Simulation summary

1. PbSi4O9 (C2, monoclinic): r2SCAN (remark: doubtful) electron band mass 1.34 m₀
2. Pb5Se4Te (I4/m, tetragonal): PET-OMat-S (machine-learned potential) Voigt–Reuss–Hill shear modulus 21.22 GPa, modulus of elasticity (Hill average) 54.62 GPa, elastic tensor component C11 92.01 GPa, elastic tensor component C12 24.81 GPa, elastic tensor component C13 11.96 GPa, elastic tensor component C33 102.7 GPa
3. MoPd3 (R-3m): PBEsol Θ_D (elastic) 325.1 K
4. Rb4SiO4 (P-1, triclinic): HSE06@PBE theoretical band-gap energy 4.29 eV
5. InAu6Sr2 (Fm-3m, cubic): r2SCAN cell volume per atom 23.9 Å³/atom
6. Nb5Ta2 (C2/m, monoclinic): PBEsol theoretical band-gap energy 0.00 eV
7. Au (Fm-3m), +0.75% biaxial strain in the (111) plane: LDA cell volume per atom 16.6 Å³/atom [measured: unstrained Au (Fm-3m): volume = 16.96 Å³/atom (diffraction)]
8. Pt4FePd3 (P4/mmm, tetragonal), same cell size and shape as Mn3FePt4: PBEsol+SOC magnetic moment per atom 0.47 μB per atom
9. In2AgAsS4 (Pmn21, orthorhombic): PBEsol heat of formation -0.22 eV atom⁻¹
10. CuAg2Co (P4/mmm, tetragonal): BEEF-vdW (remark: doubtful) average Fermi velocity 3.308 10⁵ m/s, spin polarization around the Fermi energy -64.90 %
11. CoRu3MoTi3 (P4mm, tetragonal), +1% equibiaxial strain in (100): LDA magnetic moment per atom 0.14 μB per atom
12. YbPt5 (Cm), -1% biaxial strain in the (001) plane: HSE06 theoretical band-gap energy 0.00 eV
13. TiHfCd2O6 (R3, rhombohedral), -3% axial strain in the [0001] direction: HSE06 theoretical smallest direct gap 4.892 eV, strain energy 5.994 meV atom⁻¹, σ_uniaxial (tensile > 0) -4.863 GPa
14. CdCu2GeTe4 (I-4, tetragonal): B1WC theoretical smallest direct gap 0.541 eV
15. ZnSnO3 (R32): rMS-RPBEl harmonic average of the effective mass of holes over crystal directions 1.681 m₀
16. Cd3Be2Se4Te (Imm2, orthorhombic): PBEsol electron band mass 0.10 m₀